Calculations on gamma-GeTe (Pnma) with DFT (LDA) yield a theoretical band gap of 0.45 eV. When GeTe (R3m) is measured, the optical gap is 0.8 eV (crystalline, approximate absorption edge, probably Burstein-shifted above the true gap).

With PW91, we obtain for ThCr2Si2-type Ni2BaAs2 (at p = 16 GPa) a theoretical band gap of 0.00 eV. Experimentally, Ni2BaAs2 (I4/mmm) at ambient pressure has a band gap of 0 eV (metallic, no gap).

Calculations on ZnS (P63mc) (started as P63mc (form 1)) with DFT-PBE yield a theoretical band gap of 2.22 eV. Experimentally, ZnS (zincblende, F-43m) has a band gap of 3.8 eV (direct).

Calculations on Sn2TiS4Se2 (P-3m1) ((0001) plane strained biaxially by -1.6%) with PBE+D3(BJ) (remark: doubtful: the gap is so narrow that the bands may be crossed or inverted) yield a theoretical band gap of 0.02 eV.

Calculations on VW4Si10 (I4/mmm) (at 6 GPa) with DFT (LDA) yield a theoretical band gap of 0.00 eV.

Calculations on NbP (P-6m2) with TPSS yield a theoretical band gap of 0.00 eV. In the lab, NbP (non-centrosymmetric tetragonal, I41md) shows a band gap of 0 eV (metallic, no gap).

With DFT-PBEsol, we obtain for Sn2ZrPb3O9 (P4mm) a theoretical band gap of 1.87 eV.

Calculations on moissanite-6H (carborundum) with HSE06@PBE yield a theoretical band gap of 2.97 eV. Experiment gives it a band gap of 3.05 eV (6H).

Calculations on HfZrNbN3 (Imm2) (-1% uniaxial strain along [100]) with LAK yield a theoretical band gap of 0.00 eV.

With RPBE, we obtain for M'-yttrium orthotantalate (P2/c) ((100) in-plane biaxial strain of +3%, no out-of-plane cell relaxation) a theoretical band gap of 4.13 eV. In the lab, YTaO4 (P2/c) shows an optical gap of 5.1 eV (at an unstated temperature, from absorption and luminescence, on a powder).

With DFT-PBEsol, we obtain for a two-dimensional structure of ReMoSe4 (uniaxial strain of -0.8% in the sheet plane, transverse to the shortest primitive vector) a theoretical band gap of 0.00 eV.

With LDA+SOC, we obtain for Cu2AsF (P-4m2) a theoretical band gap of 0.00 eV.

Calculations on Ta2LuLaO8 (P2) (cell parameters taken from YLuTa2O8) with DFT-PBEsol yield a theoretical band gap of 3.92 eV.

Calculations on In8SeSTe6 (Cmm2) (at p = 2 GPa) with DFT-r2SCAN yield a theoretical band gap of 0.00 eV.

With revTPSS, we obtain for MnFePtNi (P4mm) (-2.4% biaxial strain in the (110) plane, other dimensions held) a theoretical band gap of 0.00 eV.

Calculations on sarcopside-type Ni3P2O8 (P21/c) (at 9 GPa) with DFT-HSE06 yield a theoretical band gap of 4.88 eV. In the lab, Ni3P2O8 (P21/c) at ambient pressure shows a band gap of 4.74 eV (powder, diffuse reflectance).